First-principles data

Q: What does PET-MAD-S 1.6 (machine-learned potential) give for AlW in #63?
A: The enthalpy of formation is 0.0 eV/atom.

Q: What does WC give for NiRuCa₂Ge₂ in #115?
A: The D(E) averaged from about 0.2 eV below to about 0.2 eV above E_F is 0.643 states/eV per atom.

Q: What does vdW-DF-C09 give for Cu₂SrO₃ in #65 (at p = 5 GPa)?
A: The cell volume per atom is 12 A^3/atom.

Q: What does MACE-MPA-0 (machine-learned potential) give for half-Heusler TiPtGe in F-43m (+1.5% biaxial strain in the (110) plane)?
A: The strain energy per atom is 5.792 meV atom⁻¹ and the mean in-plane normal stress in the tension-positive convention is 3.357 GPa.

Task: estimate the HISS+SOC result for chalcopyrite SnZnP₂ (+3% [110] uniaxial strain).
Answer: computed E_g^dir 1.886 eV
Measurements on SnZnP2 (chalcopyrite, I-42d) find a band gap of 1.45 eV (300 K, direct, undoped).

Q: What does DFT (PBEsol) give for ZnMg₅S₂Te₄ in #8?
A: The ε_∞ (isotropic average) is 5.725 and the isotropically averaged refractive index n(λ → ∞) is 2.393.

Q: What does SevenNet-0 (machine-learned potential) give for Ni₂LaMgSb₂ in #164?
A: The frequency of the lowest Γ-point optical mode (negative values denote imaginary frequencies) is 51.79 cm⁻¹.

Task: estimate the DFT (PBEsol) result for InAl3N2As2 in Cm (on the lattice of GaAl3N2As2) (remark: without LO-TO splitting).
Answer: highest optical phonon frequency at Γ 649 cm⁻¹

Q: What does r2SCAN meta-GGA give for Al₄NAs₂Sb in #82 (remark: doubtful)?
A: The orientationally averaged effective hole mass (harmonic average) is 0.359 mₑ.

Task: estimate the CHGNet 0.3.0 (machine-learned potential) result for double perovskite TaLa₂NaO₆ (+0.75% shear deformation between [010] and [100]).
Answer: strain energy per atom 0.096 meV atom⁻¹ and shear stress σ_s 0.282 GPa

Q: What does HSE06 hybrid DFT give for AgCs₅Br₄ in #139?
A: The computed energy band gap is 2.0 eV.

Task: estimate the HSE03 result for Nb₈TiHf in #65 (+4.5% (010) biaxial strain).
Answer: cell volume per atom 19 A^3/atom

Q: What does r2SCAN meta-GGA give for Y3ZrO in Pm-3m?
A: The resistivity ρ at 300 K is 52 μΩ cm.

Task: estimate the PBEsol0 result for OsThH₆ in #166 (at p = 6 GPa).
Answer: cell volume per atom 8 A^3/atom

Task: estimate the r2SCAN meta-GGA result for InSc₃N₄ in #221 (-3% [111] uniaxial strain).
Answer: a-axis lattice constant 4.528 angstrom, ρ_calc 5.473 g/cm^3, average nearest-neighbour interatomic distance 2.264 angstrom, minimum distance from N to its nearest neighbors 2.264 angstrom, longest N bond length in the first coordination shell 2.264 angstrom and mean lateral strain ε_lat 0.627 %

Q: What does MACE-MPA-0 (machine-learned potential) give for PbZr₃Ca₄O₁₂ in #229?
A: The longitudinal wave velocity of the polycrystalline aggregate is 7.208 km s⁻¹, the isotropic aggregate V_S is 3.874 km s⁻¹ and the θ_D from the mean sound velocity is 526.5 K.

Q: What does r2SCAN meta-GGA give for Y₂AsTe in #166?
A: The D(E) averaged from about 0.2 eV below to about 0.2 eV above E_F is 0.372 states/eV per atom and the mean magnitude of the group velocity on the Fermi surface is 6.178 10⁵ m/s.

Task: estimate the DFT (PBEsol) result for Al₈La₃Ca in #156.
Answer: D(E) averaged from about 0.4 eV below to about 0.4 eV above E_F 0.601 states/eV per atom, Voigt–Reuss–Hill shear modulus 40.45 GPa, isotropic Young's modulus in the Voigt–Reuss–Hill (VRH) scheme 101.1 GPa, elastic stiffness coefficient c11 130.4 GPa, elastic stiffness coefficient c12 35.11 GPa and elastic stiffness coefficient c13 44.96 GPa

Task: estimate the DFT (PBEsol) result for CdPbSrO₂Br₂ in #8.
Answer: enthalpy of formation -1.7 eV/atom

Task: estimate the vdW-DF2 result for Al₂NP in #156.
Answer: elastic stiffness coefficient c44 54.13 GPa, ν_VRH 0.235, calculated Vickers hardness (empirical relation) 9.097 GPa, longitudinal wave velocity of the polycrystalline aggregate 8.304 km s⁻¹, isotropic aggregate V_S 4.886 km s⁻¹ and θ_D from the mean sound velocity 636.2 K

Q: What does r2SCAN meta-GGA give for Nb₈WTa in #2?
A: The computed energy band gap is 0.0 eV.

Q: What does MACE-MPA-0 (machine-learned potential) give for PtGe2 in Fm-3m?
A: The Voigt–Reuss–Hill shear modulus is 29.26 GPa, the isotropic Young's modulus in the Voigt–Reuss–Hill (VRH) scheme is 81.14 GPa, the elastic stiffness coefficient c11 is 158.6 GPa, the elastic stiffness coefficient c12 is 99.73 GPa, the elastic stiffness coefficient c44 is 29.14 GPa and the ν_VRH is 0.387.

Q: What does DFT-LDA give for Al₅C₃N in #186 ((0001) biaxial strain, ε_∥ = +2%, ε_⊥ = 0)?
A: The computed energy band gap is 0.8 eV.
As measured, unstrained Al5C3N (alloy, P63/mmc) has a band gap of 2.2 eV.

Q: What does PET-MAD-S 1.6 (machine-learned potential) give for Hg₂CdZnS₄ in #82?
A: The bulk modulus B is 60 GPa.